Calculated properties

formula	symmetry	system	functional	remark	result	experiment
Ti5TaIr2 intermetallic	P-4m2, No. 115	-	TM	-	volume 15.7 Å3/atom	-
NiBi2 intermetallic	C2/m, No. 12	-	r²SCAN	without LO-TO splitting	highest Γ-point phonon frequency 211 cm^-1	-
strontium zinc oxide	R-3m, No. 166	+1.2% biaxial strain in the (0001) plane	SevenNet-0 (machine-learned potential)	-	total energy per atom referenced to zero strain 1.329 meV atom⁻¹; mean in-plane stress σ∥ (positive = tensile) 0.888 GPa	-
YAsO3	R3m, No. 160	-	MACE-MPA-0 (machine-learned potential)	-	modulus of rigidity (Hill average) 21.67 GPa; Young's modulus E in the Hill approximation 59.02 GPa; highest phonon frequency at q = 0 for the cell used in the calculation 726.6 cm^-1; ν_VRH 0.361; aggregate compressional wave velocity VP 5.049 km s⁻¹; speed of sound (shear waves, polycrystal) 2.352 km s⁻¹	-
HfMnPtRh intermetallic	F-43m, No. 216	-	HSE	doubtful: the cell is unstable against strain in DFT	C11 119.0 GPa; C12 211.5 GPa; C44 91.90 GPa	-
MgTiIrIn intermetallic	F-43m, No. 216	-	PET-OMat-S (machine-learned potential)	-	formation energy per atom -0.39 eV atom⁻¹	-
PbLaLiSeTe2	Cmcm, No. 63	-	r²SCAN	-	formation energy per atom -1.27 eV atom⁻¹	-
CuAl3As2Te2	P-4m2, No. 115	-	GGA-PBEsol	-	bulk modulus K 65 GPa	-
Sr2PtPd intermetallic	Fm-3m, No. 225	-	HSE	-	calculated band-gap energy 0.00 eV	-
In6Bi2SbTe2Se	Cm, No. 8	-	HSE	doubtful: the cell and its end members may not have kept one structure	E_mix (ref. In6Sb3Te2Se and In6Bi3Te2Se, both C2/m) -0.458 meV atom⁻¹	-
gadolinium cesium sodium sulfide Gd3CsNa2S6	C2/m, No. 12	-	SevenNet-0 (machine-learned potential)	-	frequency of the lowest Γ-point optical mode (negative values denote imaginary frequencies) 54.27 cm^-1	-
CoNi3Cu2Sn2 intermetallic	Fmmm, No. 69	at 1.5 GPa	AM05	-	N(E) within ~0.2 eV of EF 0.446 states/eV per atom	-
beta-molybdenum disilicide	-	-2.4% biaxial strain in the (10-10) plane	BEEF-vdW	-	frequency of the lowest Γ-point optical mode (negative values denote imaginary frequencies) 193.9 cm^-1	-
strontium yttrium silver selenide Sr2YAgSe4	P2/m, No. 10	at 4 GPa	evGW0@r2SCAN	-	calculated band-gap energy 1.84 eV	-
Nb3ZnPt4 intermetallic	I4/mmm, No. 139	-	r2SCAN+SOC	-	volume 15.8 Å3/atom	-
MgSe	P42/mnm	-	HSE	-	lattice parameter along the a axis 7.172 angstrom; unit cell dimension c 4.260 angstrom; density 3.130 g/cm³; average nearest-neighbor distance 2.555 angstrom; minimum first-shell coordination distance d_min of Mg 2.555 angstrom; longest Mg–neighbour distance in the first coordination sphere 2.592 angstrom	MgSe (rock salt, Fm-3m): density 4.21 g/cm³
gold copper tin antimonide Au2Cu2SnSb	I4mm, No. 107	-	SOGGA11	-	formation energy per atom -0.13 eV atom⁻¹	-
tungsten triselenide	Pm-3m, No. 221	+2.4% biaxial strain in the (001) plane, other dimensions held	r2SCAN+SOC	doubtful	total energy per atom referenced to zero strain 19.07 meV atom⁻¹	-
Eu3Bi2 intermetallic	P-3m1, No. 164	-	PBEsol+U	-	N(E) within ~0.2 eV of EF 0.037 states/eV per atom; spin polarisation near the Fermi level 52.24 %; largest atomic spin magnetic moment 6.759 Bohr magnetons	-
tungsten tantalum carbide WTaC2	Pmm2, No. 25	-	HSE	-	volume 10.8 Å3/atom	-
cubic double perovskite Sr2MnTeO6	-	-	r²SCAN	not the ground state	electron band mass 0.34 m_0	-
In5AlN4As2	P3m1, No. 156	-	r²SCAN	-	volume 18.4 Å3/atom	-
palladium nickel phosphide PdNiP	P-62m, No. 189	-	r²SCAN	-	frequency of the lowest Γ-point optical mode (negative values denote imaginary frequencies) 90.40 cm^-1	-
FrNa2I2Br	Cm	-	r²SCAN	-	Na-site bond length averaged over the 6 nearest neighbours 3.213 angstrom	-
Ca2Al4SeS7	Pm, No. 6	-	r²SCAN	-	direction-averaged optical dielectric constant 4.609; long-wavelength index of refraction (isotropic average) 2.147	-
IrPb intermetallic	Cmcm, No. 63	-	r²SCAN	-	volume 21.0 Å3/atom	IrPb (P63/mmc): volume 19.21 Å³/atom (diffraction)
Mg2GeO4	Imma	-	HSE	-	calculated band-gap energy 4.88 eV	Mg2GeO4 (spinel, Fd-3m): optical gap 5.1 eV (film, spectroscopic ellipsometry)
TaVIr2	I-4m2	on the lattice of TaCoIr2	rMS-RPBEl	-	N(E) within ~0.2 eV of EF 0.777 states/eV per atom; Fermi velocity averaged over the Fermi surface 3.604 10⁵ m/s	-
CdMg2Zn2S2Te3	Cm, No. 8	-	r2SCAN+rVV10	-	E_mix (ref. CdZn4S2Te3 and CdMg4S2Te3, both Cm) 28.11 meV atom⁻¹	-
B2NP	Pmc2_1, No. 26	-1.2% biaxial strain in the (100) plane	GFN1-xTB (tight binding)	-	calculated lowest direct band-gap energy E_dir 2.628 eV	-
InGa3P2Sb2	C2	-	GGA-PBEsol	without LO-TO splitting	highest Γ-point phonon frequency 350 cm^-1	-
CuGa3P2Se2	P-4m2, No. 115	-	HSE	-	frequency of the lowest Γ-point optical mode (negative values denote imaginary frequencies) 60.68 cm^-1	-